| Formula | Space group | System | Theory | Remark | Result | experimental value |
|---|---|---|---|---|---|---|
| CuAl3P2S2 | P-4m2 | - | HSE06 | - | calculated min. direct gap 2.271 eV; isotropic shear modulus μ (Hill approximation) 42.13 GPa; Young's modulus E in the Hill approximation 108.5 GPa; c<sub>11</sub> 157.9 GPa; c<sub>12</sub> 37.39 GPa; c<sub>13</sub> 64.92 GPa | - |
| orthorhombic Ni<sub>3</sub>AgCuAl<sub>3</sub> | Pmm2 | - | SevenNet-0 (machine-learned potential) | - | bulk modulus B 137 GPa | - |
| monoclinic LuScGe<sub>2</sub>O<sub>7</sub> | C2 | - | r²SCAN | - | bulk modulus B 144 GPa | - |
| tetragonal Sr<sub>2</sub>Pd<sub>4</sub>ZnGe<sub>3</sub> | P-4m2 | - | HSE06 | - | atomic volume 19.8 A^3/atom | - |
| rhombohedral FeCuSe<sub>3</sub> | R-3 | - | TASK | - | net magnetic moment μ 0.00 Bohr magnetons per atom | - |
| hexagonal LaRuZn | P-62m | - | MS2 | doubtful: it includes the strain energy of another functional's geometry | formation energy per atom -0.19 eV/atom | - |
| LN-type zinc tin trioxide | - | +3.6% axial strain in the [1-100] direction | PET-OMat-S (machine-learned potential) | - | atomic volume 11.9 A^3/atom | - |
| trigonal Rh<sub>3</sub>Zn<sub>2</sub>Sb | P-3m1 | - | PBEsol | - | electronic DOS in a window of about ±0.2 eV centered on the Fermi energy 0.567 states/eV per atom | - |
| In3Ga2N2As3 | Cm | - | PBEsol | - | electronic DOS in a window of about ±0.2 eV centered on the Fermi energy 0.096 states/eV per atom | - |
| rhombohedral Y<sub>3</sub>C | R-3m | - | LAK | - | electronic DOS in a window of about ±0.2 eV centered on the Fermi energy 1.111 states/eV per atom; average Fermi velocity 1.807 10⁵ m/s | - |
| rhombohedral NiFe<sub>2</sub>TiO<sub>6</sub> | R3 | - | r2SCAN-L | - | electronic DOS in a window of about ±0.2 eV centered on the Fermi energy 0.928 states/eV per atom; spin polarisation in the vicinity of the Fermi level -15.46 %; maximum local spin moment 3.739 μB | - |
| trigonal Sc<sub>3</sub>As<sub>2</sub>Se | P-3m1 | - | HSE06 | - | calculated band-gap energy 0.00 eV | - |
| monoclinic Hf<sub>2</sub>O<sub>3</sub> (hafnium sesquioxide) | C2/m | - | r²SCAN | - | unit-cell parameter a 5.376 Å; lattice parameter b 9.167 Å; cell parameter along the c axis 5.426 Å; ρ<sub>calc</sub> 10.46 g/cm^3; mean NN distance 2.135 Å; conventional unit-cell parameter β 105.8 deg | - |
| monoclinic Ag<sub>2</sub>BiF<sub>8</sub> | C2/m | - | LDA | doubtful: it includes the strain energy of another functional's geometry | formation energy per atom -1.64 eV/atom | - |
| monoclinic Al<sub>3</sub>Ga<sub>3</sub>S<sub>6</sub>TeSe<sub>2</sub> | Cm | - | r²SCAN | - | hole effective mass (harmonic mean over directions) 0.752 m0 | - |
| tetragonal YbFe<sub>2</sub>Ge<sub>2</sub> | I4/mmm | spin-restricted | r²SCAN | doubtful | atomic volume 15.8 A^3/atom | - |
| Mn3Si | Pm-3n | at 2 GPa | HISS | - | electronic DOS in a window of about ±0.2 eV centered on the Fermi energy 0.335 states/eV per atom; spin polarisation in the vicinity of the Fermi level 23.88 %; maximum local spin moment 4.182 μB | Mn3Si (Fm-3m) at ambient pressure: ordered moment = 0.19 μB (single crystal, for Mn, single-crystal neutron diffraction) |
| Ba2ScAgO4 | P4/mmm | - | r²SCAN | - | bulk modulus B 91 GPa | - |
| tetragonal FeRhCo<sub>2</sub> | P4/mmm | - | PET-OMat-S (machine-learned potential) | - | bulk modulus B 121 GPa | - |
| cubic WCo<sub>7</sub> | Fm-3m | - | LDA | - | c<sub>44</sub> 197.8 GPa; maximum local spin moment 1.574 μB; E<sub>MAE</sub> (easy axis > 0) 0.000 meV/atom; MAE density (easy axis if positive) 0.000 MJ/m³; atomic orbital magnetic moment (most magnetic element) 0.045 μB; Poisson's ratio from the Hill-averaged bulk and shear moduli 0.294 | - |
| WMoN2 | P-6m2 | - | r2SCAN+D3(BJ) | - | atomic volume 10.1 A^3/atom | - |
| orthorhombic CrSi<sub>2</sub> (chromium disilicide) | Fddd | +2.25% [010]/[100] shear strain | PBEsol | - | E(ε) − E(0) 3.187 meV/atom; shear stress component 3.923 GPa | - |
| Pt2Cu2Al | R-3m | - | r²SCAN | - | electronic DOS in a window of about ±0.2 eV centered on the Fermi energy 0.548 states/eV per atom; isotropic shear modulus μ (Hill approximation) 65.52 GPa; Young's modulus E in the Hill approximation 176.3 GPa; c<sub>11</sub> 307.9 GPa; c<sub>12</sub> 152.4 GPa; c<sub>13</sub> 120.3 GPa | - |
| rhombohedral ThNF (thorium nitride fluoride) | R-3m | - | PBEsol | - | Debye temperature derived from elastic moduli 352.4 K | - |